Computed values

PBEsol gives Li4Si2SeS5 in P1 an ε∞ (isotropic average) of 4.582 and an orientationally averaged refractive index in the long-wavelength limit of 2.141.
r2SCAN predicts that MgTiN2 in R-3m has a lattice constant a of 3.011 Å, a unit-cell edge length c of 14.93 Å, a mass per unit volume of 4.257 g cm⁻³ and an average nearest-neighbor distance ⟨dNN⟩ of 2.111 Å.
HSE06 predicts that V4Si3Ge in R3 (remark: without LO-TO splitting) has a maximum zone-center phonon frequency (no LO-TO splitting) of 469 1/cm.
r2SCAN gives Sc3CdGa2 in P4/mmm (remark: without LO-TO splitting) a maximum zone-center phonon frequency (no LO-TO splitting) of 231 1/cm.
r2SCAN+D3(BJ) predicts that P2Se in P21/m has an atomic volume of 21.0 Å³ per atom.
PET-OMat-S (machine-learned potential) predicts that Rb2Au6SiGe in R3m has a formation enthalpy of -0.25 eV per atom.
LDA gives TiNbGe2As2 in P4mm a density of states within about 0.2 eV of the Fermi energy of 0.275 states/eV per atom.
r2SCAN+D3(BJ)-ATM gives LaBiGa2O6 in R3 a CBM effective mass of 0.47 m_0.
HSE12s gives Cu3Pt in R-3m a calculated energy band gap of 0.00 eV. When Cu3Pt (disordered fcc (A1), Fm-3m) is measured, the band gap is 0 eV (metallic, no gap).
HSE06 gives Ta2VCo2Ru in C2/m (remark: without LO-TO splitting) a maximum zone-center phonon frequency (no LO-TO splitting) of 344 1/cm.
r2SCAN gives In6P2As3Sb in P3m1 (remark: metallic, and in good metals electrons carry most of the heat; the lattice part leaves out scattering by electrons, so may be too high) a lowest zone-centre optic mode frequency (negative when imaginary) of 26.89 1/cm, a mean κ_lat (T = 300 K) of 13.27 W/(m K), a κL perpendicular to c at room temperature of 14.77 W/(m K) and an isotopically pure lattice thermal conductivity κ_pure at room temperature, averaged over x, y and z of 13.30 W/(m K).
vdW-DF3-opt1 gives TaWPd6 in Cmmm a density of states within about 0.4 eV of the Fermi energy of 0.516 states/eV per atom and a formation energy referenced to the I4/mmm phases of TaPd3 and WPd3 of -5.390 meV atom⁻¹.
DD-r2SCANH predicts that B3N2P in I-4m2 has a calculated minimum vertical band gap of 2.797 eV.
HSE06 gives CsKIn2Pb2 in P4mm (+3.38% shear, axes [100] and [001]) (remark: doubtful) a density of states within about 0.2 eV of the Fermi energy of 0.105 states/eV per atom.
PBEsol predicts that Ga2AlPSb2 in Imm2 (remark: without LO-TO splitting) has a maximum zone-center phonon frequency (no LO-TO splitting) of 377 1/cm.
LDA gives NbRuPt2 in P4/mmm a formation enthalpy of -0.57 eV per atom.
evGW0@r2SCAN predicts that barium cyanamide in R-3m (+1% equibiaxial strain in (0001), other strain components zero) has a calculated energy band gap of 4.57 eV.
HSE06 predicts that Nb2Os in P-3m1 has a density of states within about 0.2 eV of the Fermi energy of 0.291 states/eV per atom.
rVV10 gives WNbS2Se2 in P-6m2 an atomic volume of 20.7 Å³ per atom.
r2SCAN gives LiBeZrAu in F-43m (remark: doubtful) a harmonic average of the effective mass of holes over crystal directions of 0.803 m_0.
r2SCAN predicts that ZrNiCuSi2 in I-4m2 has a lattice constant a of 3.739 Å, a unit-cell edge length c of 9.913 Å, a mass per unit volume of 6.461 g cm⁻³ and an average nearest-neighbor distance ⟨dNN⟩ of 2.409 Å.
HSE06 predicts that MgPbSe2 in Pmn21 has a formation enthalpy of -0.88 eV per atom.
HSE06 predicts that Ti2Ta5Hf in I4/mmm has a formation enthalpy of 0.18 eV per atom.
PBEsol predicts that ZnGa2SnAs4 in I-42m (remark: doubtful: the gap is so narrow that the bands may be crossed or inverted) has a calculated minimum vertical band gap of 0.101 eV.
MACE-MPA-0 (machine-learned potential) predicts that GaAl2As2Sb in Pm has a Hill shear modulus of 29.82 GPa, a VRH-averaged elastic modulus E of 77.47 GPa, a Hill-averaged Poisson ratio of 0.299, an estimated Vickers hardness (empirical correlation) of 4.503 GPa, a vL (polycrystal) of 4.899 km/s and a speed of sound (shear waves, polycrystal) of 2.623 km/s.
HSE06+D3(BJ) predicts that GaS in R-3m (+3.38% shear strain between [1-100] and [0001]) has a calculated energy band gap of 2.40 eV. As measured, GaS (3-layer polytype, R-3m) has a band gap of 2.55 eV (film, room-temperature photoluminescence).
PET-OMAD-S+D3(BJ) (machine-learned potential) gives zircon-type lanthanum vanadate (+1% [001] uniaxial strain) a mean κ_lat (T = 300 K) of 3.472 W/(m K), a κL perpendicular to c at room temperature of 2.831 W/(m K), a κph ∥ c at room temperature of 4.754 W/(m K) and an isotopically pure lattice thermal conductivity κ_pure at room temperature, averaged over x, y and z of 3.475 W/(m K).
r2SCAN-L predicts that Pt4GeSi in P4/mmm has a density of states within about 0.2 eV of the Fermi energy of 0.273 states/eV per atom.
vdW-DF2 gives Rb2AsOF5 in I4mm (+1% biaxial strain in the (110) plane, other dimensions held) a total energy per atom referenced to zero strain of -0.015 meV atom⁻¹ and an average in-plane normal stress (+ tensile, − compressive) of 0.445 GPa.
HSE12s gives Mn3BiI3 in Pm (in the unit cell of Zn3BiI3) a total magnetic moment per atom of 2.14 μB/atom.
HSE03 gives β1-trinickel silicide (-1% [110] uniaxial strain) a density of states within about 0.2 eV of the Fermi energy of 0.387 states/eV per atom, a mean magnitude of the group velocity on the Fermi surface of 1.929 10⁵ m/s, a total energy per atom referenced to zero strain of 0.967 meV atom⁻¹ and a σ_uniaxial (tensile > 0) of -3.100 GPa.
SevenNet-l3i5 (machine-learned potential) predicts that CaCdO2 in R-3m has a Hill shear modulus of 44.63 GPa, a VRH-averaged elastic modulus E of 117.8 GPa, an elastic tensor component C11 of 180.5 GPa, an elastic tensor component C12 of 78.82 GPa, an elastic tensor component C13 of 72.14 GPa and an elastic tensor component C33 of 173.1 GPa.